Computed values

LAK predicts that BiTe (bismuth monotelluride) in Fm-3m (remark: without LO-TO splitting) has an ω_max(Γ) of 76 cm^-1. In the lab, BiTe (P-3m1) shows a highest zone-centre phonon of 128 cm⁻¹ (film, Raman at room temperature).

r2SCAN predicts that Hf5C2Ge2Sn in R3m has a heat of formation of -0.1 eV atom⁻¹.

PET-OMat-S (machine-learned potential) gives InAg2BiSb2 in R3m a lowest optical phonon frequency at Γ (imaginary shown as negative) of 21.57 cm^-1.

PBE gives β-cristobalite silica in I-42d (+1.5% biaxial strain in the (001) plane) a lattice strain perpendicular to the (001) planes of -0.511 %.

LDA (VWN) gives zinc-blende ZnO an orientationally averaged effective hole mass (harmonic average) of 0.355 mₑ. When ZnO (wurtzite, P63mc) is measured, the hole mass is 0.59 m_e.

r2SCAN predicts that MgScAgTl in F-43m has a heat of formation of -0.3 eV atom⁻¹.

LAK gives InGa5As2Sb4 in P3m1 a calculated electronic band gap of 0.0 eV.

LDA gives CuAlCr4S8 in F-43m a net spin moment of 0.9 μB per atom.

r²SCAN+rVV10 predicts that ordered AlSe0.75S0.25 in Cm (on the lattice of Ga4Se3S) (remark: doubtful) has a me* of 0.43 mₑ.

LDA predicts that Ru2CoNiSi8 in R3m has a DOS within ~0.4 eV of EF of 0.350 states/eV per atom.

LDA gives MnNiP in Pnma a heat of formation of -0.6 eV atom⁻¹.

LDA gives AgCu2Sb in F-43m a DOS within ~0.2 eV of EF of 0.327 states/eV per atom and a mean Fermi speed of 6.352 10⁵ m/s.

PBEsol predicts that YInAl2O6 in R32 (on the lattice of LaYAl2O6) has a lowest optical phonon frequency at Γ (imaginary shown as negative) of -110.0 cm^-1 and a mean electronic dielectric constant ε∞ of 4.555.

PBE gives Y5Ni19B6 in P6/mmm a maximum local spin moment of 0.000 Bohr magnetons.

PBEsol gives PdNiSi2 in Pmn21 (+1.2% uniaxial strain along [010]) a DOS within ~0.2 eV of EF of 0.256 states/eV per atom, a strain energy per atom of 1.118 meV atom⁻¹ and a σ_uniaxial (tensile > 0) of 2.124 GPa.

PBE gives InGaPSb in Pmm2 (+2.4% biaxial strain in the (100) plane) (remark: without LO-TO splitting) an ω_max(Γ) of 276 cm^-1.

optB86b-vdW predicts that Li2IrCd in F-43m has a DOS within ~0.2 eV of EF of 0.352 states/eV per atom and a mean Fermi speed of 5.269 10⁵ m/s.

HSE06 gives ordered Cs0.5Rb0.5H in P4/mmm a calculated electronic band gap of 3.6 eV.

MACE-MPA-0 (machine-learned potential) predicts that Mn3Co3S8 in R-3m (-1.2% biaxial strain in the (0001) plane) has a V/N of 15 A^3/atom.

PBE predicts that SrAg4PSb in R3m (-1% biaxial strain in the (0001) plane) has a calculated electronic band gap of 0.0 eV.

MACE-MPA-0 (machine-learned potential) predicts that ordered Hf0.4Zr0.6C in R-3m has a Hill shear modulus of 192.5 GPa, a Young's modulus (Voigt–Reuss–Hill average) of 468.9 GPa, a c11 of 531.2 GPa, a c12 of 147.9 GPa, a c13 of 150.9 GPa and a c33 of 529.3 GPa.

GFN1-xTB (tight binding) predicts that Ti5C2N3 in C2/m has a V/N of 9 A^3/atom.

PBE predicts that GeSi2O6 in C2 (+1.2% uniaxial strain along [100]) has a me* of 0.54 mₑ.

PBEsol gives Li2PdPbO4 in I-4m2 a V/N of 11 A^3/atom.